tetragonal P42/nmc HfO$_{2}$ with Gd substituting 12.5% of the cation sites and charge-compensating vacancies on 3.12% of the O sites, in-plane lattice fixed to the polar phase's (001) plane at +2% biaxial strain, most stable orientation of this phase, one Hf$_{28}$Gd$_{4}$O$_{62}$ special quasirandom structure by HSE06 on r²SCAN+rVV10 geometries (remark: not checked against measurements; the tetragonal cell is distorted, and is tetragonal only on average; 4f levels left out) -> calculated band gap (counting any defect levels) 5.84 eV
clean α-Al$_{2}$O$_{3}$(0001), surface O atom (bonded to 3 Al, and to Ga of the adsorbate; 0.1 Å above the adsorbate-free surface's top heavy atom; one of 2 alike) beside reacted GaEt3 (split into C4H10Ga (on Al and O) and C2H5 (on Al)), coverage 0.73 × 10¹⁴ cm⁻² by r²SCAN on r²SCAN+rVV10 geometries (remark: other products may be lower) -> ground-state q$_{Bader}$(O) -1.55 e, QTAIM charge of O in the presence of the core hole, including the hole's charge -0.92 e
dipolar dissociation (DD) channel e⁻ + CHClBr → H⁻ + [CClBr]⁺ + e⁻ (gas phase) by B2GP-PLYP-D3(BJ)//ωB97X-D3(BJ) (remark: not checked against measurements) -> thermochemical threshold E$_{th}$(0 K) 12.03 eV
CH$_{2}$CHCHCO* + O* -> CHCHCHCO* + OH* on Rh (111) by r²SCAN+rVV10//rev-vdW-DF2 (remark: not checked against measurements; the slab's lower magnetic state isn't used) -> reaction energy relative to isolated adsorbed species, without coadsorbate interactions 0.24 eV
tetragonal CaCu$_{2}$Si$_{2}$ (space group I4/mmm) by GGA-PBEsol -> lattice parameter along the a axis 4.0058 Å, c-axis lattice parameter 9.8046 Å [lab value: a = 4.04, c = 10 Å]
rhombohedral indium gallium zinc oxide (space group R3m), Cr atom occupying a Zn lattice site, μ$_{i}$ = μ$_{i}$(pure element) for every species by rev-vdW-DF2 with HSE06 band edges (remark: not checked against measurements) -> formation energy ΔE$_{f}$ with the Fermi level at the center of the bandgap -2.38 eV, thermodynamically stable charge state at E$_{F}$ = E$_{VBM}$ + E$_{g}$/2 2 e
gaseous As(vinyl)2, name: divinylarsenic by ωB97M-V//ωB97X-D3(BJ) -> energy of the optimised cation relative to the vertically ionised molecule -0.09 eV, energy of the relaxed anion relative to the anion at the neutral geometry -0.08 eV
AlMe2Cl adsorbed on Si(100)-(2×1), with one NH2 and one H on each dimer, and every NH2 on the same side of the row, coverage 0.85 per nm², intact by HSE06-D3//r²SCAN+rVV10 (remark: not checked against measurements; counts from the monomer, though the vapour can be largely dimers) -> E$_{ads}$ (negative for stable adsorption) -1.71 eV
Br adlayer on the Si-terminated NbSi$_{2}$(10$\bar{1}$2) surface, periodic surface cell of 1.53 square nanometres by rev-vdW-DF2 (remark: the surface itself rearranges; at best metastable in rev-vdW-DF2; may be far too high, as forms that rebuild the surface were set aside) -> Φ at 11.1 adsorbates per nm² 5.16 eV, adsorbate Bader charge, averaged over the adlayer, at 11.1 adsorbates/nm² -0.52 e, Φ at 11.7 adsorbates per nm² 5.25 eV, adsorbate Bader charge, averaged over the adlayer, at 11.7 adsorbates/nm² -0.50 e
trigonal Al$_{3}$Cu$_{2}$ (space group P$\bar{3}$m1), Cu vacancy by RPBE + dilute-defect thermodynamics (remark: the same calculation in r2SCAN missed its lab check on diffusion in compounds) -> E$_{f}$^eff (300 °C, stoichiometric) 0.17 eV, apparent activation energy of defect formation at 300 °C for a 0.2 at.% Al excess 0.16 eV, apparent activation energy of defect formation at 300 °C for a 0.2 at.% Cu excess 0.18 eV
the Al-terminated θ-CuAl2(110) / 4 atomic planes of hcp Ti(0001) / Al-terminated θ-CuAl2(110) junction, listed from the bottom up, matched at 1:3:1 surface cells, strained by up to 3.7%, close-packed rows parallel by LDA + Landauer transport (remark: the same calculation in r2SCAN missed its lab check on sharp joins of pure metals; an idealized interface; its magnetic state is unsure) -> spin-up specific resistance 6.90 fΩ m², spin-down specific resistance 6.90 fΩ m²
F on O's site in amorphous In-Ga oxide (In:Ga = 3:1), at an O site originally bonded to Ga at 1.97 Å, In at 2.12 Å, In at 2.19 Å, In at 2.32 Å by DD-PBE0 (remark: a learned potential made the glass; not checked against measurements; one site in one model) -> reaction energy ΔE for V_O (charge +2) + ½F$_{2}$ → filled site (charge +1) with E$_{F}$ at the conduction band minimum (negative if favourable) -4.21 eV
wurtzite aluminum nitride (space group P6$_{3}$mc), O atom occupying a N lattice site complexed with the N vacancy, charge +1, spin 1/2, about Cs symmetry, nucleus: Al with 3 N at 1.88 to 1.92 Å, 2.92 Å from the atom with the most spin by DD-PBE0 on HSE06 geometries (remark: the isotropic part lacks core polarization) -> a$_{iso}$(²⁷Al) 32.7 MHz, ²⁷Al dipolar hyperfine coupling b (A$_{∥}$ = a$_{iso}$ + 2b) 8.39 MHz
gas-phase ion-pair formation e⁻ + AlHMe → AlH⁺ + CH3⁻ + e⁻ by r²SCAN-D4//ωB97X-D3(BJ) (remark: not checked against measurements) -> thermochemical threshold E$_{th}$(0 K) 10.24 eV
magnesium aluminate spinel (space group Fd$\bar{3}$m), interstitial As atom by HSE06 hybrid DFT (remark: a lower state may be missing; the host's gap may be too narrow; this method missed its lab check) -> charge-state transition level (0/−) referenced to the VBM 5.04 eV, charge-state transition level (0/−) under the CBM 2.14 eV
clean Ru(0001) surface, reaction [C4H9S]* + AlCl3 → Cl* + [C4H9S]AlCl2 at a full inhibitor layer of butanethiol (bound by BuSH → C4H9S* + ½ H2; 5.7 per nm²), 1.57 nm² periodic slab model by r²SCAN+rVV10 (remark: not checked against measurements) -> reaction energy from the separated reactants to the adsorbed products 0.48 eV